As measured, WB (I41/amd) has a volume of 10.27 Å³/atom (diffraction). At the DFT-PBEsol level, α-tungsten monoboride [I4_1/amd] shows a volume of 10.3 Å³/atom.
At the DFT-r2SCAN level, ThPt2Si2 [I4/mmm] (-2.4% biaxial strain in the (100) plane) shows a volume of 17.5 Å³/atom.
According to DFT-PBEsol, HfZrSi2O8 [I-4] (+1% uniaxial strain along [001]) has a volume of 9.8 Å³/atom.
At the PET-MAD-S 1.6+D3(BJ) (machine-learned potential) level, Sb2SSeI2 [P21/m] shows a volume of 31.0 Å³/atom.
At the DFT (LDA) level, SrCN2 [R-3m] shows a volume of 9.7 Å³/atom.
According to MACE-MPA-0 (machine-learned potential), Al3P2As [I-4m2] has a volume of 21.5 Å³/atom.
According to DFT-r2SCAN, InAlO3 [Pm-3m] (at 2 GPa) has a volume of 9.8 Å³/atom.
According to rev-vdW-DF2, PbZnSe2 [P-6m2] has a volume of 31.1 Å³/atom.
At the DFT-r2SCAN level, In2GaAlSb4 [P3m1] shows a volume of 32.2 Å³/atom.
At the PBE+D3 level, InGa2PAs2 [P3m1] shows a volume of 24.3 Å³/atom.
Measurements on unstrained SrTiO3 (Pm-3m) find a volume of 11.91 Å³/atom (diffraction). At the PET-OMat-S+D3(BJ) (machine-learned potential) level, strontium titanium oxide [R3m] (+0.75% biaxial strain in the (11-20) plane) shows a volume of 12.2 Å³/atom.
At the DFT-r2SCAN level, Fe2Ni [P-3m1] shows a volume of 11.5 Å³/atom.
According to DFT-r2SCAN, ordered W0.75Mo0.25Si2 [Cmmm] (+0.5% biaxial strain in the (100) plane) has a volume of 13.5 Å³/atom.
At the DFT-r2SCAN level, ScCu3Al2O6 [C2/m] shows a volume of 10.8 Å³/atom.
According to PET-OMat-S (machine-learned potential), SmLaCrGa6 [F-43m] has a volume of 19.8 Å³/atom.
At the SevenNet-l3i5 (machine-learned potential) level, ScPb2NbO6 [Pmm2] shows a volume of 14.4 Å³/atom.